{"formula": "In4GaAs5", "sg": "Imm2", "xc": "PET-OMAD-S (machine-learned potential)", "shear modulus (Hill average) [GPa]": 26.21, "Young's modulus (Hill average) [GPa]": 67.73, "Poisson's ratio (Hill average)": 0.292, "Vickers hardness (empirical estimate) [GPa]": 3.958, "longitudinal speed of sound in a polycrystal [km/s]": 4.015, "transverse speed of sound in a polycrystal [km/s]": 2.176}
{"formula": "hexagonal CdYPd", "sg": "P-62m, no. 189", "xc": "SevenNet-0 (machine-learned potential)", "remark": "without LO-TO splitting", "highest zone-center phonon frequency [cm-1]": 134}
{"formula": "SbNbO4", "sg": "Cmmm", "xc": "PET-OMat-S (machine-learned potential)", "volume [Å³/atom]": 13.9, "expt.": "SbNbO4 (Pna21): volume = 13.47 Å³/atom (diffraction)"}
{"formula": "orthorhombic HfZrPdPtSi₂", "sg": "Pmc2₁, no. 26", "xc": "PBEsol", "volume [Å³/atom]": 15.9}
{"formula": "monoclinic InGaAsP", "sg": "Cm, no. 8", "case": "-1% (010) biaxial strain", "xc": "WC", "volume [Å³/atom]": 24.2}
{"formula": "tetragonal Ni₃Al₅", "sg": "P4/mmm, no. 123", "case": "+1% (001) biaxial strain", "xc": "PBEsol", "strain normal to the (001) plane [%]": -1.553}
{"formula": "rhombohedral AgCoO₂", "sg": "R-3m, no. 166", "xc": "MACE-MPA-0 (machine-learned potential)", "volume [Å³/atom]": 11.0}
{"formula": "rhombohedral MgZnO₂", "sg": "R3m, no. 160", "case": "-1.5% (10-10) biaxial strain", "xc": "r²SCAN", "remark": "doubtful", "hole mass (harmonic mean over directions) [m_e]": 0.832}